First-principles data

formula; space group; system; functional; remark; result; measured
titanium diselenide (TiSe2); -; sheet, +2.4% in-plane biaxial strain; PBEsol; -; "average nearest-neighbor distance 2.548 angstrom; thickness d from the bottommost to the topmost atom 3.036 angstrom; smallest first-neighbour distance of titanium 2.548 angstrom; distance from titanium to the furthest atom in its first coordination sphere 2.548 angstrom"; -
TiMo3Se4Te4; -; sheet; r2SCAN; -; calculated energy gap 0.00 eV; -
B20 nickel monosilicide; -; -0.8% isotropic strain within the (001) plane; PBE; -; "N(E) within ~0.2 eV of EF 0.340 states/eV per atom; ΔE vs. the undeformed cell 1.005 meV atom⁻¹; mean in-plane stress σ∥ (positive = tensile) -1.405 GPa"; -
GaAlNAs; P-6m2, no. 187; -; revTPSS; doubtful; N(E) within ~0.2 eV of EF 0.037 states/eV per atom; -
Sr2TiRuO6; P4/mmm, no. 123; external pressure of 10 GPa; r2SCAN; -; total magnetic moment per atom 0.20 μB/atom; -
indium monotelluride (InTe); C2/m, no. 12; -; PBE0; doubtful: the step to a band edge, which was taken from another method's bands, may not hold here; calculated smallest valence-to-conduction band gap at the same k-point 1.210 eV; InTe (tetragonal TlSe-type, I4/mcm): band gap = 0.4 eV (77 K, scanning tunnelling spectroscopy)
rock-salt titanium carbide; Fm-3m, no. 225; -; PBE; -; "density 4.887 g/cm^3; average nearest-neighbor distance 2.167 angstrom; a 4.334 angstrom; mean distance d_avg of the 6 nearest atoms from the Ti site 2.167 angstrom"; density = 4.93 g/cm³ (cubic, 293 K), a = 4.329 Å (NaCl (B1) type, stoichiometric composition)
zinc telluride (ZnTe); P63mc, no. 186; -; r²SCAN+rVV10; -; calculated energy gap 1.78 eV; ZnTe (F-43m): band gap = 2.39 eV (2 K)
MgZnTe2; P-4m2, no. 115; +2.4% (110) biaxial strain, out-of-plane dimension fixed; SCAN; -; CBM effective mass 0.14 mₑ; -
sodium lanthanum titanate (NaLaTi2O6); Pmm2, no. 25; external pressure of 10 GPa; MACE-MPA-0 (machine-learned potential); -; atomic volume 11.4 Å³ per atom; -
BiSb2Te3; P3m1, no. 156; -; revPBE+D3(BJ); doubtful: the gap is so narrow that the bands may be crossed or inverted; calculated energy gap 0.07 eV; -
Cd3F2Br2Cl2; Fmmm, no. 69; -; r2SCAN; -; "min. optical phonon freq. at Γ (imag. as negative) -26.64 1/cm; average high-frequency dielectric constant 2.859"; -
SnGe2Se3; P3m1, no. 156; -; LDA; -; bulk modulus B 51 GPa; -
Sm2CuS4; I4/mmm, no. 139; -; PET-OMat-S (machine-learned potential); without LO-TO splitting; ω_max(Γ) 449 1/cm; -
lanthanum hexaboride (LaB6); Pm-3m, no. 221; -; PET-MAD-S 1.6 (machine-learned potential); -; atomic volume 10.4 Å³ per atom; volume = 10.26 Å³/atom (diffraction)
GeSc4Te7; P-3m1; -; rev-vdW-DF2; -; hole effective mass mh* harmonically averaged over directions 0.349 mₑ; -
SnGe5N8; Pm; +3.6% shear strain between [001] and [010]; PBEsol; -; "ΔE vs. the undeformed cell 3.124 meV atom⁻¹; shear component of the stress tensor 2.120 GPa"; -
ZrCoH3; Cmcm; -; MACE-MPA-0 (machine-learned potential); -; atomic volume 7.8 Å³ per atom; -
Ba3TaTi2O9; Cmmm; +0.5% uniaxial strain along [001]; PBEsol; -; atomic volume 12.9 Å³ per atom; -
MnZn4S5; P3m1, no. 156; +4.5% shear deformation between [0001] and [1-100]; MACE-MPA-0 (machine-learned potential); -; "ΔE vs. the undeformed cell 2.605 meV atom⁻¹; shear component of the stress tensor 0.911 GPa"; -
CaHgAs; P63/mmc, no. 194; -; PBEsol; -; atomic volume 23.5 Å³ per atom; -
pre-perovskite PbTiO3; I4/m; -; r²SCAN+rVV10; -; atomic volume 14.4 Å³ per atom; volume = 14.65 Å³/atom (293 K, diffraction)
Mg3PdCu8; P-4m2; +4.5% shear strain between [100] and [001]; EAM (force field); -; "ΔE vs. the undeformed cell 4.211 meV atom⁻¹; shear component of the stress tensor 2.034 GPa"; -
Ta5TiC3Si3; Cm, no. 8; -; RPBE; -; N(E) within ~0.4 eV of EF 0.420 states/eV per atom; -